DFT results

## Hf2ReS3Se3 in Cm, under biaxial strain of +1% in the (001) plane
HSE06+D3(BJ) results
theoretical energy gap: 0.00 eV

## beryllium zinc telluride BeZn3Te4 in I-42m
DFT (PBEsol) results
theoretical energy gap: 1.77 eV

## Ru-Ni-Cu-Al compound Ru2NiCuAl2 in P4mm, at p = 10 GPa
rev-vdW-DF2 results
theoretical energy gap: 0.00 eV

## K3AlF6 in I4/m
M06-SX results
theoretical energy gap: 9.19 eV

## Hg4SnSe2Te3 in R-3m
DFT (r2SCAN) results
theoretical energy gap: 0.00 eV

## RhTeBr in C2/m
r2SCAN+D3(BJ) results
theoretical energy gap: 0.76 eV

## C6F15P in R-3, at 4.5 GPa
HSE06+D3 results
theoretical energy gap: 6.18 eV

## Mg2Pb5S5Se2 in Cm
hybrid DFT (HSE06) results
theoretical energy gap: 1.10 eV

## P8S9 in R-3m
HSE06+D3(BJ) results
theoretical energy gap: 0.69 eV

## Ca2Ag2ZrSe4S in Cm
DFT (r2SCAN) results
theoretical energy gap: 0.48 eV

## lead tantalum oxide Pb2Ta2O7 in C2/m
WC results
theoretical energy gap: 2.96 eV

## C18H10Cl2O2S2 in P-1
DD-r2SCANH results
theoretical energy gap: 2.91 eV
experiment: optical gap = 2.08 eV (295 K, optical spectroscopy)

## lutetium aluminum hydride LuAlH6 in R-3m, at p = 6 GPa
hybrid DFT (HSE06) results
theoretical energy gap: 3.16 eV

## Fe-Rh-Pd-Ga compound FeRhPdGa in F-43m
LDA (VWN) results
theoretical energy gap: 0.00 eV

## V6AlSn in P-3
MS-PBEl results
theoretical energy gap: 0.00 eV

## β-Mn2V2O7 in C2/m, ε_biax = -2.4% in the (001) plane, all other strains zero
PBEsol+DMFT results
theoretical energy gap: 2.48 eV
experiment: unstrained Mn2V2O7 (beta, monoclinic thortveitite-like, C2/m): band gap = 1.75 eV (powder, UV-vis diffuse reflectance)